DFT results

Formula & Symmetry & System & measured & Functional & Remark & Result \\
\hline
NaLiNb$_2$O$_6$ & R3, #146 & +0.5% biaxial strain in the (0001) plane & - & DFT-PBE & doubtful & hole mass (harmonic mean over directions) 2.931 m_e \\
Mo3Mn3B4 & Pm & - & - & DFT-PBE & - & lattice constant a 5.688 Å; lattice constant b 3.143 Å; lattice constant c 5.697 Å; β of the conventional cell 90.70 ° \\
tetragonal CuZr$_2$ & - & - & volume = 19.33 Å³/atom (diffraction) & DFT-r2SCAN & - & volume 19.3 Å³ per atom \\
Cs$_2$GeBrI$_5$ & I4mm, #107 & on the lattice of Cs2SnBrI5 & - & DFT (LDA) & without LO-TO splitting & highest zone-center phonon frequency 188 cm⁻¹ \\
In2GaSe3 & - & sheet, -0.5% uniaxial strain along a shortest lattice vector & - & HSE06@PBE & - & electron affinity 3.82 eV \\
HfMn$_6$Sn$_6$ & P6/mmm, #191 & +1.5% uniaxial strain along [0001] & unstrained HfMn6Sn6 (P6/mmm): a = 5.449, c = 8.977 Å (300 K, neutron powder diffraction) & DFT-PBEsol & - & lattice constant a 5.302 Å; lattice constant c 8.946 Å; density 9.305 g/cm³; mean distance to the nearest neighbour 2.704 Å; shortest distance from Mn to its first shell of neighbours 2.651 Å; longest distance from Mn to its first shell of neighbours 2.745 Å \\
ordered Hf$_{0.25}$Ti$_{0.75}$O$_2$ & C2/m, #12 & +1% biaxial strain in the (100) plane & - & DFT-PBEsol & - & volume 11.0 Å³ per atom \\
Ga$_3$PAs$_2$ & P6$_3$mc, #186 & - & - & GFN1-xTB (tight binding) & - & volume 23.5 Å³ per atom \\